First-principles data

| Compound | Symmetry | Functional | Bulk modulus B [GPa] | measured |
|---|---|---|---|---|
| L12 Rh3Nb | - | rVV10 | 241 | - |
| rhombohedral perovskite lanthanum aluminate | - | PBE+D3 | 189 | bulk modulus 195.8 GPa (average of Carpenter et al.'s measured elastic constants) |
| strontianite (strontium carbonate) | - | PBEsol | 63 | bulk modulus 58 GPa (strontianite, diamond-anvil direct volume measurement) |
| cubic tantalum | Im-3m, No. 229 | rVV10 | 196 | bulk modulus 200 GPa |
| cubic cobalt triphosphide | Im-3, No. 204 | PBE+U | 144 | bulk modulus 152 GPa (skutterudite) |
| orthorhombic ZnSO4·7H2O | P212121, No. 19 | B3LYP | 24 | - |
| cubic trinickel silicide | Pm-3m, No. 221 | BLYP | 180 | - |
| tetragonal Ru2CeSi2 | I4/mmm, No. 139 | PBEsol, Reuss's bound at 300 K, on the crystal relaxed again in that | 153 | - |
| orthorhombic neodymium scandate | Pnma, No. 62 | revPBE+D3 | 163 | - |
| monoclinic FeCaSi2O6 | C2/c, No. 15 | r2SCAN, Reuss's bound, as under hydrostatic pressure | 114 | bulk modulus 117 GPa (hedenbergite, single crystal, 298 K, X-ray diffraction) |
| BGO (bismuth germanate) | - | vdW-DF3-opt2 | 58 | - |
| iridium | - | PET-MAD, Reuss's bound at 300 K, on a structure that the potential relaxed and DFT didn't | 271 | bulk modulus 371 GPa (polycrystal, 298 K) |